{"formula": "Al₄Sb₂Te₂Se", "sg": "No. 9", "xc": "r2SCAN+rVV10", "enthalpy of formation [eV atom⁻¹]": -0.46}
{"formula": "Ca₂₄PdSn₃O₃₀(O₂)", "sg": "No. 99", "xc": "r2SCANh", "net magnetic moment μ [μB per atom]": 0.00}
{"formula": "BeMo2O4", "sg": "Pnma", "case": "(211) surface", "xc": "r2SCAN+U", "remark": "may be polar", "γ_surf [J m⁻²]": 1.90}
{"formula": "Mn₂AuTe₆", "sg": "No. 58", "case": "(110) surface plane", "xc": "RPBE", "adsorption energy of atomic hydrogen at the GGA-RPBE level [eV]": 0.42, "*CO adsorption energy ΔE from RPBE [eV]": -0.15, "energy of adsorption of H minus that of CO using the Hammer–Hansen–Nørskov revised PBE (RPBE) functional [eV]": 0.57}
{"formula": "K₂SrAl₄Si₄", "sg": "No. 139", "case": "(001) surface plane", "xc": "RPBE", "adsorption energy of atomic hydrogen at the GGA-RPBE level [eV]": 0.55}
{"formula": "Ni8Zn2N3", "sg": "Cmmm", "xc": "DFT (r2SCAN)", "K_0 [GPa]": 213}
{"formula": "Mg3Pd13Si2", "sg": "P4/mmm", "case": "(115) surface", "xc": "DFT (r2SCAN)", "work function Φ [eV]": 4.71}
{"formula": "CsY₄SnSe₄", "sg": "No. 166", "xc": "DFT (r2SCAN)", "shear modulus [GPa]": 30, "E [GPa]": 76}
{"formula": "NbO(PO₄)", "sg": "No. 33", "xc": "DFT (r2SCAN)", "net magnetic moment μ [μB per atom]": 0.00}
{"formula": "Ag₂MnTeO₆", "sg": "No. 182", "xc": "r2SCAN+U+rVV10", "shear modulus [GPa]": 25, "E [GPa]": 69}
{"formula": "Sr₄AgAsSeS₂", "sg": "No. 194", "xc": "hybrid DFT (HSE06)", "calculated minimum direct band gap [eV]": 1.28, "calculated band gap including spin-orbit coupling [eV]": 0.90, "density ρ [g/cm^3]": 4.51, "signed distance to the hull of all other phases (positive above) [meV/atom]": 20}
{"formula": "NiO₂", "sg": "No. 141", "xc": "r2SCAN+U", "largest atom-resolved magnetic moment [μB]": 0.82, "magnetization [T]": 0.00, "modulus of the electron spin polarization P(E_F) [%]": 100, "magnetic energy difference ΔE = E_other − E_FM (lowest-energy other order) [meV per magnetic atom]": 57}
{"formula": "P-Cu₂WS₄", "xc": "DFT (r2SCAN)", "K_0 [GPa]": 22}
{"formula": "α-SrTa₂O₆", "case": "(101) surface plane", "xc": "DFT (r2SCAN)", "γ_surf [J m⁻²]": 1.09}
{"formula": "PrClF₂", "sg": "No. 62", "xc": "r2SCAN+rVV10", "enthalpy of formation [eV atom⁻¹]": -3.89}
{"formula": "GaAlTe2", "sg": "Cmc21", "xc": "r2SCAN+rVV10", "signed distance to the hull of all other phases (positive above) [meV/atom]": 13, "cohesion energy [eV atom⁻¹]": 3.38}
{"formula": "CaGa₄(OH)₂S₄", "sg": "No. 164", "xc": "HSE06+D3", "calculated minimum direct band gap [eV]": 3.19, "density ρ [g/cm^3]": 3.58}
{"formula": "PbMg₈Cd₁₅Zn₈O₃₂", "sg": "No. 12", "xc": "r2SCANh", "V/N [Å^3/atom]": 11.3}
{"formula": "V₂O₅", "sg": "No. 11", "xc": "r2SCAN+D4", "net magnetic moment μ [μB per atom]": 0.00}
{"formula": "CsLiMg₂O₃", "sg": "No. 40", "xc": "G0W0 from r2SCAN", "smallest direct quasiparticle gap from G0W0 on top of r2SCAN [eV]": 5.91, "energy of the minimum direct gap above E_g in r²SCAN-based G₀W₀ [eV]": 0.00}
{"formula": "RbMgBi", "sg": "No. 129", "xc": "hybrid DFT (HSE06)", "calculated minimum direct band gap [eV]": 0.92}
{"formula": "Mn₃Rh₄PdAgIn₃", "sg": "No. 4", "case": "(001) surface plane, slab: large", "xc": "RPBE", "adsorption energy of atomic hydrogen at the GGA-RPBE level [eV]": -0.15}
{"formula": "TaRhGe", "sg": "Pnma", "case": "(210) surface", "xc": "RPBE", "adsorption energy of atomic hydrogen at the GGA-RPBE level [eV]": -0.42, "adsorption energy of atomic sulfur at the GGA-RPBE level [eV]": -1.47, "ΔE_H* − ΔE_S* (RPBE) [eV]": 1.04}
{"formula": "YCuZr₂O₆", "sg": "No. 166", "xc": "hybrid DFT (HSE06)", "calculated minimum direct band gap [eV]": 4.29, "calculated band gap including spin-orbit coupling [eV]": 4.19}
{"formula": "Ta₂S₃", "sg": "No. 194", "xc": "DFT (r2SCAN)", "enthalpy of formation [eV atom⁻¹]": -1.22}
{"formula": "Ba₃IrO₆", "sg": "No. 14", "xc": "DFT (r2SCAN)", "magnetic energy difference ΔE = E_other − E_FM (lowest-energy other order) [meV per magnetic atom]": -24}
{"formula": "Hf2TiO6", "sg": "C2/c", "xc": "r2SCAN+U", "V/N [Å^3/atom]": 10.9}
{"formula": "V3W13SnAs", "sg": "P4mm", "xc": "DFT (r2SCAN)", "density ρ [g/cm^3]": 16.16, "signed distance to the hull of all other phases (positive above) [meV/atom]": 132, "cohesion energy [eV atom⁻¹]": 6.86, "DOS at the Fermi level [per eV per atom]": 0.53}
{"formula": "Sc₂S₃", "sg": "No. 62", "xc": "hybrid DFT (HSE06)", "calculated minimum direct band gap [eV]": 1.14, "lab value": "Sc2S3 (Fddd): band gap = 2.53 eV (powder, diffuse reflection spectroscopy)"}
{"formula": "BaPbS₂", "sg": "No. 166", "xc": "r2SCAN+rVV10", "density ρ [g/cm^3]": 5.78, "signed distance to the hull of all other phases (positive above) [meV/atom]": 20, "cohesion energy [eV atom⁻¹]": 4.41}
{"formula": "Ni₉Zn₂Ga₆Al", "sg": "No. 191", "xc": "DFT (r2SCAN)", "density ρ [g/cm^3]": 7.36, "signed distance to the hull of all other phases (positive above) [meV/atom]": 67, "cohesion energy [eV atom⁻¹]": 3.96, "DOS at the Fermi level [per eV per atom]": 0.38}
{"formula": "CsHf4O7N", "sg": "Cm", "xc": "DFT (r2SCAN)", "K_0 [GPa]": 137}